Computed values

PBEsol predicts that In2Sc3N5 (indium scandium nitride) (C2/m, No. 12) has a calculated VBM–CBM gap of 1.52 eV.
PBE gives LiAg3Cl2Br2 (P4mm, No. 99) (-1% uniaxial strain along [100]) a lattice parameter c of 11.41 Å, a density of 5.083 g/cm^3, an average nearest-neighbor distance of 2.696 Å, a shortest center-to-vertex distance in the Cl coordination polyhedron of 2.449 Å, a maximum first-shell Cl–neighbour separation r_max of 2.838 Å and an average strain perpendicular to the loading direction of 0.444 %.
LDA gives Co4TiGe (cobalt titanium germanide) (P-6m2, No. 187) (remark: doubtful: it includes the strain energy of another functional's geometry) a formation enthalpy of -0.25 eV/atom.
Experimentally, Ga0.8In0.2As (alloy, F-43m) has a band gap of 1.13 eV (film, 300 K, direct, epitaxial single crystal on (100) GaAs, n = 1e17 to 1e18 cm-3, electroreflectance). LDA predicts that InGa4As5 (Imm2) (remark: doubtful: the gap is so narrow that the bands may be crossed or inverted) has a calculated VBM–CBM gap of 0.12 eV.
In the lab, MnFeAl2 (alloy, Pm-3m) shows a saturation moment per atom of 0.44 μB (2 K, SQUID). SCAN gives intermetallic MnFeAl2 (P4/mmm, No. 123) a net magnetic moment μ of 1.18 Bohr magnetons per atom.
Experimentally, unstrained MnO2 (P42/mnm) has a volume of 9.21 Å³/atom (diffraction). PET-OMat-S+D3(BJ) (machine-learned potential) predicts that MnO2 (manganese oxide) (P42nm, No. 102) (+1% biaxial strain in the (001) plane) has a cell volume per atom of 9.8 Å³/atom.
PBEsol predicts that K4HgCS (R3m, No. 160) has a cell volume per atom of 29.8 Å³/atom.
PBE predicts that W2Al (P42/mnm) has a calculated VBM–CBM gap of 0.00 eV.
rigid-ion Morse (force field) gives Ba2ZrSnO6 (barium zirconium tin oxide) (Fm-3m, No. 225) (+2% biaxial strain in the (001) plane) a cell volume per atom of 14.8 Å³/atom.
Stillinger-Weber (force field) predicts that Cd5HgTe6 (cadmium mercury telluride) (P3m1, No. 156) has a compression modulus of 43 GPa.
LDA (VWN) gives intermetallic FeCoNi2 (R-3m, No. 166) a density of states within about 0.2 eV of the Fermi energy of 1.128 states/eV per atom, an average Fermi velocity of 2.915 10⁵ m/s, a spin polarization around the Fermi energy of -58.10 % and a largest single-site spin moment (m_max) of 2.238 μB.
HSE06@PBE predicts that a sheet of GaTe (+2.4% biaxial strain in its plane) has a calculated Eg^dir of 2.147 eV.